Calculated properties

When SnLaAl [P6$_3$/mmc, No. 194] is calculated with OFR2, the volume is 26.1 Å3/atom.
When rock salt scandium monosulfide (-0.75% uniaxial strain parallel to [001]) is calculated with LAK, the volume is 18.2 Å3/atom. Experimentally, unstrained ScS (Fm-3m) has a volume of 17.23 Å³/atom (diffraction).